DFT results

HgSnZn2Te4 (#82)
functional: hybrid DFT (HSE06)
theoretical band gap: 0.46 eV

La6Al2O (#225)
functional: HISS
theoretical band gap: 0.00 eV

K2YInO4 (#10)
functional: r²SCANh
theoretical band gap: 4.06 eV

ordered HgS0.25Se0.5Te0.25 (#156), on the lattice of Cd4SSe2Te
functional: hybrid DFT (HSE06)
theoretical band gap: 0.00 eV

Ta2GeP (Pc)
functional: r²SCAN+SOC
theoretical band gap: 0.00 eV

CaGa2S2Se2 (Cccm), on the lattice of SrGa2S2Se2
functional: hybrid DFT (HSE06)
theoretical band gap: 3.23 eV

MgScAlO4 (#160)
functional: evGW@r²SCAN
theoretical band gap: 7.34 eV

Ag3Ge (#221)
functional: rSCAN
theoretical band gap: 0.00 eV

ordered Hf0.5Zr0.5SeTe (#164), -1% biaxial strain in the (0001) plane
functional: HSE06+D3(BJ)
theoretical band gap: 0.00 eV

KAgMgSeS (#2)
functional: hybrid DFT (HSE06)
theoretical band gap: 2.98 eV

ZnTiTeO6 (#149)
functional: DD-r²SCANH
theoretical band gap: 4.57 eV

ordered GaSe0.75S1.25 (#1), +2.4% biaxial strain in the (001) plane
functional: DD-RSH-CAM
theoretical band gap: 2.17 eV

LaBiRuAlO6 (#146)
functional: HSE03
remark: doubtful: the run may have ended in a false, metastable or unconverged electronic or spin state
theoretical band gap: 0.00 eV

HfTiNS (#160)
functional: HISS
theoretical band gap: 0.00 eV

Ni6In5Sn (R32), +0.75% shear strain between [0001] and [1-100]
functional: HSE03
theoretical band gap: 0.00 eV

Y2Cu6B (#225)
functional: DFT (r2SCAN)
theoretical band gap: 0.00 eV

NbTiZnIn (#99)
functional: hybrid DFT (HSE06)
theoretical band gap: 0.00 eV

IrSbP (#14), +3% biaxial strain in the (001) plane, other dimensions held
functional: DFT (PBEsol)
theoretical band gap: 0.73 eV

As3PS6 (Pm)
functional: HSE06+D3(BJ)
theoretical band gap: 1.20 eV

GaAl2BP4 (#160)
functional: DD-RSH-CAM
theoretical band gap: 1.98 eV

SrHfNb2O8 (#164), on the lattice of SrHfV2O8
functional: hybrid DFT (HSE06)
theoretical band gap: 5.77 eV

Tl2BaCd2O4 (#12)
functional: DD-RSH-CAM
theoretical band gap: 2.38 eV

LaSc2Zn (#123)
functional: DFT-LDA
theoretical band gap: 0.00 eV

PdPtS2 (#47)
functional: HSEsol
theoretical band gap: 0.94 eV

TiMo2N (#129)
functional: hybrid DFT (HSE06)
theoretical band gap: 0.00 eV

K2GeCl6 (#87), +4.5% shear strain between [100] and [001]
functional: evGW@r²SCAN
theoretical band gap: 5.71 eV

Sr2Ir2SnSi (P4mm)
functional: DFT (PBEsol)
theoretical band gap: 0.00 eV

TiSnPtS6 (#146)
functional: r²SCAN+D3(BJ)
theoretical band gap: 0.81 eV

rhombohedral LaAlO3 (R-3c), +2.4% uniaxial strain along [1-100], other dimensions held
functional: hybrid DFT (HSE06)
theoretical band gap: 5.13 eV
experimental value: unstrained LaAlO3 (R-3c): band gap = 5.6 eV (single crystal, optical measurement)

GeSi5 (#10)
functional: mTASK
theoretical band gap: 1.25 eV

Li2MgCl4 (#65)
functional: DD-RSH-CAM
theoretical band gap: 9.26 eV

nine-layer rhombohedral BaRuO3, -3.6% uniaxial strain along [11-20]
functional: hybrid DFT (HSE06)
theoretical band gap: 0.00 eV